Calculated properties

[LDA] Ag2InAlO4 in P-1, P-1 order: formation enthalpy = -1.77 eV/atom
[r2SCAN+rVV10] Al1 Bi2 I2 Pd3 in I-4m2: mean atomic volume = 25.0 Å^3/atom
[GGA-PBE] MnP-type NiSi in Pnma, -2.4% biaxial strain in the (010) plane, other dimensions held: theoretical band gap = 0.00 eV; vs measured: unstrained NiSi (Pnma): band gap 0 eV (metallic, no gap)
[revPBE+U] La1 Na1 O12 Sr2 Ti4 in P-42m, +1.6% equibiaxial strain in (001), other strain components zero: strain energy Es = 6.714 meV per atom, mean in-plane normal stress in the tension-positive convention = 5.253 GPa
[GGA-PBE] Ca2 N2 Zn1 in I4/mmm, under uniaxial strain of -1.2% in the [110] direction (remark: without LO-TO splitting): maximum zone-center phonon frequency (no LO-TO splitting) = 655 cm⁻¹
[PET-OMat-S (machine-learned potential)] ordered Cd0.5Zn0.5Se0.5Te0.5 in P3m1, -1.5% (10-10) biaxial strain: mean atomic volume = 29.2 Å^3/atom
[GGA-PBEsol] Cs2NaCuO2 in C2/m: CBM effective mass = 0.85 mₑ
[PET-OMat-S (machine-learned potential)] low quartz (SiO2): mean atomic volume = 13.3 Å^3/atom; vs measured: volume 12.57 Å³/atom (diffraction)
[HSE06@PBE] W2S3Se, sheet, +1.5% uniaxial strain along a shortest lattice vector: theoretical minimum vertical band gap = 2.411 eV
[GGA-PBE] B2 YZn, +2% (111) biaxial strain (remark: without LO-TO splitting): maximum zone-center phonon frequency (no LO-TO splitting) = 157 cm⁻¹
[GGA-PBEsol] Ga1 S1, two-dimensional structure, uniaxially strained in-plane by +6%, normal to a shortest lattice vector (remark: without LO-TO splitting): maximum zone-center phonon frequency (no LO-TO splitting) = 345 cm⁻¹
[GGA-PBE] Ga3 P5 Sb2 in I-4m2: formation enthalpy = -0.05 eV/atom